C7H9NO6S (P-1): calculated and measured properties

Volume. Measurements give 9.66 Å³/atom (293 K, diffraction). Calculations give 9.17 Å³/atom with r2SCAN+rVV10, 9.428 Å³/atom with rVV10, 9.239 Å³/atom with r2SCAN+D3(BJ) and 9.077 Å³/atom with SevenNet-l3i5+D3(BJ) (machine-learned potential).